First-principles data

Ti6CuSn2 (space group P-62m) was studied in r2SCAN, where its plasma frequency ω_p equals 1.97 eV, its rms band velocity at the Fermi level equals 2.09 ×10⁵ m/s, its ρ·λ equals 29.4 ×10⁻¹⁶ Ω m², its ω_p,min equals 1.18 eV, its max. plasma freq. equals 2.98 eV and its product of bulk resistivity and mean free path (ρ_0λ) along the optimal axis equals 14.0 ×10⁻¹⁶ Ω m².
3R-NbSe2 (space group R3m) was studied in r2SCAN+rVV10, where its plasma frequency ω_p equals 1.42 eV, its rms band velocity at the Fermi level equals 2.08 ×10⁵ m/s, its ρ·λ equals 62.6 ×10⁻¹⁶ Ω m², its ω_p,min equals 1.01 eV, its max. plasma freq. equals 1.59 eV and its product of bulk resistivity and mean free path (ρ_0λ) along the optimal axis equals 47.9 ×10⁻¹⁶ Ω m². Measurements on NbSe2 (P63/mmc) find a plasma energy of 1.21 eV (along c, from the integrated optical conductivity, on a single crystal).